Al8Ge (I4/mmm) by PBEsol+D3(BJ) -> ΔH$_f$ 0.02 eV/atom
cubic perovskite lanthanum iron oxide by WC (remark: doubtful) -> ΔH$_f$ -2.66 eV/atom; vs observed: LaFeO3 (Pnma): formation enthalpy = -1374 kJ/mol (298 K)
CsLuO$_2$ (R$\bar{3}$m, no. 166) by PBEsol -> ΔH$_f$ -2.69 eV/atom
Mn$_2$Fe$_5$Al (I4/mmm, no. 139) by optB88-vdW (remark: doubtful: it includes the strain energy of another functional's geometry) -> ΔH$_f$ -0.05 eV/atom
BaSrH$_2$Br$_4$ (P1, no. 1), ordering with P1 symmetry, 58% of pairs unlike by rMS-RPBEl (remark: doubtful: it includes the strain energy of another functional's geometry) -> ΔH$_f$ -1.62 eV/atom
YCo$_2$Al$_2$ (I4/mmm, no. 139) by MACE-MPA-0 (machine-learned potential) -> ΔH$_f$ -0.45 eV/atom
Cs$_4$F$_3$Br (Pmmm, no. 47) by SOGGA11 -> ΔH$_f$ -2.22 eV/atom
Cu8Sn3 (C2/m) by PBEsol -> ΔH$_f$ 0.04 eV/atom
Sb4Te3 (R-3m) by r2SCAN+rVV10 -> ΔH$_f$ -0.09 eV/atom
Ti$_5$Mo (P$\bar{3}$m1, no. 164) by r2SCAN -> ΔH$_f$ 0.04 eV/atom
NbS$_2$ (niobium(IV) sulfide) (P6$_3$/mmc, no. 194), P63/mmc symmetry prior to optimization by r2SCAN (remark: doubtful: it includes the strain energy of another functional's geometry) -> ΔH$_f$ -1.21 eV/atom; vs observed: NbS2 (phase not stated): formation enthalpy = -356 kJ/mol (298.15 K)
MnGaO$_3$ (P6$_3$/mmc, no. 194) by SCAN+rVV10 (remark: doubtful: it includes the strain energy of another functional's geometry) -> ΔH$_f$ -2.06 eV/atom